Calculated properties

Q: What does HLE16 give for Sc₃In₃HfSe₈ in R-3m?
A: The m_h* (harmonic average over directions) is 0.277 m₀.

Q: What does BEEF-vdW give for RbIBr₂ in P6₃/mmc (remark: doubtful: it relaxed to a cell whose proportions differ from the given one's by over 8%)?
A: The elastic tensor component C44 is -0.78 GPa.

Q: What does DFT (PBEsol) give for Ta₄CoSi in I422?
A: The heat of formation is -0.47 eV/atom.

Task: estimate the DFT (r2SCAN) result for LuIn₃O₄F₄ in P1 (remark: doubtful).
Answer: m_h* (harmonic average over directions) 1.627 m₀

Q: What does DFT (r2SCAN) give for Ti2TaMoSi4 in Pmm2?
A: The atomic volume is 15.0 A^3/atom.

Q: What does DFT (r2SCAN) give for SrPtZn2 in R-3m?
A: The atomic volume is 22.0 A^3/atom.

Task: estimate the DFT (r2SCAN) result for Sr₂MnTeO₆ in I4/m (remark: not the ground state).
Answer: a 5.642 Å, c-axis length 8.143 Å, mass per unit volume 5.814 g/cm^3 and average nearest-neighbor distance ⟨d_NN⟩ 2.087 Å

Q: What does hybrid DFT (HSE06) give for MgScCu₂ in Fm-3m (+2% biaxial strain in the (111) plane)?
A: The density of states within about 0.2 eV of the Fermi energy is 0.583 states/eV per atom, the Fermi-surface average of v_F is 5.803 10⁵ m/s, the strain energy is 6.393 meV atom⁻¹ and the average in-plane normal stress (+ tensile, − compressive) is 2.871 GPa.

Q: What does EAM (force field) give for TiCu2Al in Fm-3m (+1.5% uniaxial strain along [110])?
A: The atomic volume is 14.5 A^3/atom.
As measured, unstrained TiCu2Al (Fm-3m) has a volume of 13.66 Å³/atom (diffraction).

Q: What does r2SCAN+rVV10 give for Zr4Cr in R-3m?
A: The atomic volume is 20.4 A^3/atom.

Task: estimate the SevenNet-0 (machine-learned potential) result for Ba₃LaO₄ in C2/m (-4.5% biaxial strain in the (001) plane) (remark: without LO-TO splitting).
Answer: highest-frequency Γ mode without LO–TO splitting 342 1/cm

Q: What does EAM (force field) give for Al₃W₂Mo in P2/m?
A: The G_VRH is 43.08 GPa, the Young's modulus (Voigt–Reuss–Hill average) is 114.0 GPa, the Hill-averaged Poisson ratio is 0.323, the longitudinal sound velocity v_l (polycrystalline) is 4.307 km/s, the aggregate shear-wave velocity V_S is 2.203 km/s and the θ_D^el is 285.9 K.

Task: estimate the DFT (PBEsol) result for InP in I4/m (at 2 GPa) (remark: doubtful).
Answer: density of states within about 0.2 eV of the Fermi energy 0.385 states/eV per atom

Task: estimate the DFT (r2SCAN) result for SrPd₂In₅ in C2/m (on the lattice of SrCu2In5).
Answer: lowest ω_opt(Γ) (< 0 if imaginary) 46.46 1/cm

Q: What does DFT (r2SCAN) give for Al₃N₂As in P3m1 (on the lattice of Ga3N2As) (remark: without LO-TO splitting)?
A: The highest-frequency Γ mode without LO–TO splitting is 740 1/cm.

Task: estimate the DFT (PBEsol) result for BaWAs₃ in C2/m (at 4.5 GPa).
Answer: atomic volume 25.5 A^3/atom

Task: estimate the DFT (PBEsol) result for Sc₂Ge₂S₇ in C2/m.
Answer: effective mass of electrons 0.24 m₀

Task: estimate the DFT (r2SCAN) result for MgIr₃ in Imm2 (-0.75% biaxial strain in the (001) plane).
Answer: longest Mg bond length in the first coordination shell 2.819 Å and lattice strain Δd/d_0 of the (001) planes 0.579 %

Q: What does DFT (r2SCAN) give for BaSe3 in Aea2?
A: The effective mass of electrons is 0.63 m₀.

Q: What does hybrid DFT (HSE06) give for Na2TlPO4 in I-42m?
A: The heat of formation is -2.00 eV/atom.

Task: estimate the DFT (PBEsol) result for Sr4PtAu in P4/mmm.
Answer: atomic volume 33.8 A^3/atom

Q: What does r2SCAN+D3(BJ) give for Rb₂Na₂TiSe₄ in C222?
A: The atomic volume is 32.9 A^3/atom.

Q: What does hybrid DFT (HSE06) give for TaPd₂ in Immm (-2.25% biaxial strain in the (100) plane, other dimensions held)?
A: The lowest ω_opt(Γ) (< 0 if imaginary) is 135.3 1/cm.

Q: What does hybrid DFT (HSE06) give for cubic Li₃Sb (remark: without LO-TO splitting)?
A: The highest-frequency Γ mode without LO–TO splitting is 341 1/cm.